Calculated properties

PBEsol+U predicts that the sodium lanthanum titanium oxide NaLaTi2O6 (space group No. 121) (remark: doubtful) has a harmonic average of the effective mass of holes over crystal directions of 1.920 m_e.
revPBE gives Al3Y2BN6 (space group No. 156) a harmonic average of the effective mass of holes over crystal directions of 1.116 m_e.
r2SCAN predicts that the strontium hafnium titanium oxide Sr3HfTi2O9 (space group No. 123) (under uniaxial strain of +2.4% in the [001] direction, other dimensions fixed) has a harmonic average of the effective mass of holes over crystal directions of 1.675 m_e, an energy relative to the unstrained structure of 7.199 meV per atom and an axial stress under uniaxial loading (tensile positive) of 7.666 GPa.
GLLB-SC gives Zn2Pb2S3Se (space group No. 156) (in the Cd2Zn2S3Se lattice) a harmonic average of the effective mass of holes over crystal directions of 1.002 m_e.
PBE predicts that InGaO3 (space group R32) (-0.5% biaxial strain in the (11-20) plane) (remark: doubtful) has a harmonic average of the effective mass of holes over crystal directions of 2.127 m_e.
PBE gives Ge3HfO8 (space group No. 71) (under uniaxial strain of +1.5% in the [010] direction, other dimensions fixed) a harmonic average of the effective mass of holes over crystal directions of 1.651 m_e, an energy relative to the unstrained structure of 2.693 meV per atom and an axial stress under uniaxial loading (tensile positive) of 5.285 GPa.
PBE+D3(BJ) gives Br2Cl3F3 (space group No. 8) ((001) biaxial strain, ε = +0.75%) a harmonic average of the effective mass of holes over crystal directions of 3.415 m_e, an energy relative to the unstrained structure of -0.011 meV per atom and an average of the two in-plane principal stresses (tension taken as positive) of 0.112 GPa.
PBE+D3 predicts that Zn2SSe (space group No. 156) ((0001) biaxial strain, ε = -3%) has a harmonic average of the effective mass of holes over crystal directions of 0.322 m_e.
LDA gives Al4PAs3 (space group R3m) a harmonic average of the effective mass of holes over crystal directions of 0.271 m_e.
PBE+D3 gives the potassium lutetium silver iodide K2LuAgI6 (space group No. 225) a harmonic average of the effective mass of holes over crystal directions of 0.470 m_e.
PBE predicts that InAlSb2 (space group Cm) (+2% uniaxial strain along [001]) has a harmonic average of the effective mass of holes over crystal directions of 0.094 m_e.
GFN1-xTB (tight binding) gives GeSi3 (space group No. 8) a harmonic average of the effective mass of holes over crystal directions of 0.257 m_e.
PBE predicts that thortveitite (Sc2Si2O7) (+3% equibiaxial strain in (001), other strain components zero) has a harmonic average of the effective mass of holes over crystal directions of 2.133 m_e and an average of the two in-plane principal stresses (tension taken as positive) of 9.330 GPa.
PBEsol gives LaBiScAlO6 (space group P42/m) a harmonic average of the effective mass of holes over crystal directions of 0.636 m_e and an E − E(I-4 ordering) of 0.728 meV per atom.
PBEsol predicts that PbF2 (space group P212121) (+6.75% shear strain between [100] and [010]) (remark: doubtful) has a harmonic average of the effective mass of holes over crystal directions of 2.928 m_e.
r2SCAN predicts that Mg8S7Se (space group No. 156) (+1% uniaxial strain parallel to [0001]) has a harmonic average of the effective mass of holes over crystal directions of 0.742 m_e.
mBJ gives Ba2Na2H3F3 (space group No. 115) (pressure: 12 GPa) (remark: doubtful) a harmonic average of the effective mass of holes over crystal directions of 2.165 m_e.
GLLB-SC predicts that the hafnium zirconium tin selenide HfZrSnSe6 (space group No. 156) has a harmonic average of the effective mass of holes over crystal directions of 0.532 m_e.
revPBE+D3(BJ) gives SnSiO4 (space group No. 3) (remark: doubtful) a harmonic average of the effective mass of holes over crystal directions of 4.852 m_e.
r²SCAN+rVV10 gives BaCaZr2O6 (space group Cmmm) a harmonic average of the effective mass of holes over crystal directions of 1.246 m_e.
GFN1-xTB (tight binding) gives wurtzite CuCl (+0.8% uniaxial strain parallel to [1-100]) a harmonic average of the effective mass of holes over crystal directions of 2.678 m_e, an energy relative to the unstrained structure of 0.147 meV per atom and an axial stress under uniaxial loading (tensile positive) of 0.288 GPa. Measurements on unstrained CuCl (F-43m) find a hole mass of 2 m_e (experimental value from a literature table).
MS2 gives Ba3Zr2SnO9 (space group Cmmm) (at 10 GPa) (remark: doubtful) a harmonic average of the effective mass of holes over crystal directions of 1.157 m_e.
PBEsol gives the gallium aluminum arsenide Ga2AlAs3 (space group No. 44) ((001) biaxial strain, ε = +2%) a harmonic average of the effective mass of holes over crystal directions of 0.103 m_e, an energy relative to the unstrained structure of 5.900 meV per atom and an average of the two in-plane principal stresses (tension taken as positive) of 2.087 GPa.
PBEsol predicts that Ga2PAs (space group No. 115) (+1% equibiaxial strain in (100), other strain components zero) has a harmonic average of the effective mass of holes over crystal directions of 0.129 m_e, an energy relative to the unstrained structure of 2.473 meV per atom and an average of the two in-plane principal stresses (tension taken as positive) of 1.817 GPa.
RPBE gives the lanthanum yttrium oxide La4Y2O9 (space group No. 12) ((100) biaxial strain, ε = -2.25%) a harmonic average of the effective mass of holes over crystal directions of 1.532 m_e.
PBEsol gives YInN2 (space group P3m1) (remark: doubtful) a harmonic average of the effective mass of holes over crystal directions of 0.440 m_e.
LDA gives K2TaSbO6 (space group Fm-3m) (remark: doubtful) a harmonic average of the effective mass of holes over crystal directions of 1.338 m_e.
PBEsol gives the sodium tantalum niobium oxide Na2TaNbO6 (space group No. 146) (shear strain of +0.75% between the [1-100] and [0001] directions) (remark: doubtful: the k-points may have missed a band edge, or a crossing of bands) a harmonic average of the effective mass of holes over crystal directions of 2.551 m_e.
LDA gives ZrPbO2Se (space group No. 99) ((100) biaxial strain, ε = +1%) a harmonic average of the effective mass of holes over crystal directions of 0.529 m_e, an energy relative to the unstrained structure of 1.686 meV per atom and an average of the two in-plane principal stresses (tension taken as positive) of 1.541 GPa.
PBEsol predicts that the strontium cerium oxide SrCeO3 (space group No. 156) ((0001) biaxial strain, ε = -1%) (remark: doubtful) has a harmonic average of the effective mass of holes over crystal directions of 3.491 m_e.
AM05 predicts that the yttrium tantalum oxide YTaO4 (space group No. 115) (remark: doubtful) has a harmonic average of the effective mass of holes over crystal directions of 1.360 m_e.
RPBE predicts that Sc2InBN4 (space group No. 8) has a harmonic average of the effective mass of holes over crystal directions of 1.196 m_e.